DFT results

With SevenNet-l3i5 (machine-learned potential), we obtain for Cs<sub>2</sub>SiSe<sub>3</sub> (C2/m) (under +5.4% shear between [001] and [010]) an energy relative to the unstrained cell of 0.390 meV/atom and a shear stress of 0.057 GPa. In experiments on unstrained SiC (P63mc), the volume is 10.34 Å³/atom (diffraction). Calculations on 2H-SiC ([1-100] axis strained uniaxially by -1%) with PET-MAD-S 1.6+D3(BJ) (machine-learned potential) yield a volume of 10.2 Å³ per atom. In the lab, TiRu (Pm-3m) shows a volume of 14.42 Å³/atom (diffraction). Calculations on CsCl-type TiRu with PET-OMat-S (machine-learned potential) yield a volume of 14.6 Å³ per atom. Calculations on TaSiC<sub>2</sub> (P6<sub>3</sub>mc) with PBEsol yield a density of 7.938 g/cm³, a mean distance to the nearest neighbour of 1.957 Å, a lattice constant a of 3.198 Å, a lattice constant c of 22.02 Å and a mean distance from the Ta site to its 4 nearest neighbours of 2.073 Å. Measurements on TlI (Cmcm) find a formation enthalpy of -123.8 kJ/mol (298 K). Calculations on yellow TlI with r2SCAN (remark: doubtful: it includes the strain energy of another functional's geometry) yield an energy of formation of -0.87 eV per atom. Calculations on rock-salt LaSb (Fm-3m) ((001) plane strained biaxially by +2%, remaining dimensions unchanged) with PET-OMat-S (machine-learned potential) yield an energy relative to the unstrained cell of 10.81 meV/atom and a mean in-plane stress, positive in tension of 2.347 GPa. Calculations on TiTaRu<sub>2</sub> (P4/mmm) (-2% biaxial strain parallel to (110)) with AM05 yield a calculated band gap of 0.00 eV. Calculations on a nanosheet of ZrSSe with HSE06@PBE yield an ionization potential of 6.34 eV.